HSE06 predicts that Li2ScHO2 (P-3m1) has a theoretical band gap of 4.42 eV.
r2SCAN gives gallium tantalate (Cmmm) (no spin) a theoretical band gap of 3.03 eV. In the lab, GaTaO4 (P2/c) shows a band gap of 4.61 eV (powder, diffuse reflectance).
HSE06 predicts that CdZnSb2 (P21/c) has a theoretical band gap of 0.38 eV.
HSE06 predicts that Rb2Cu2SeS (P-6m2) has a theoretical band gap of 1.24 eV.
r2SCAN predicts that YTcRu intermetallic (Ima2) has a theoretical band gap of 0.00 eV.
HSE06 gives WIr2B6 (tungsten iridium boride) (Cmcm) a theoretical band gap of 0.00 eV.
DD-r2SCANH gives magnesium sulfide (P63/mmc) a theoretical band gap of 5.03 eV.
TASK predicts that Ag2MgSnO4 (silver magnesium tin oxide) (C2/m) has a theoretical band gap of 1.80 eV.
r2SCAN predicts that Tl2Te2O7 (Imma) has a theoretical band gap of 0.35 eV.
HSE06+D3 predicts that gallium selenide (I4/mcm) has a theoretical band gap of 0.50 eV. Measurements on GaSe (2H epsilon layered hexagonal, P-6m2) find a band gap of 1.96 eV (300 K, photoconductivity spectroscopy).
HSE06 predicts that Al6As4O15 (P-1) has a theoretical band gap of 5.26 eV.
r2SCANh predicts that calcium tetraboride (Pnma) has a theoretical band gap of 0.35 eV.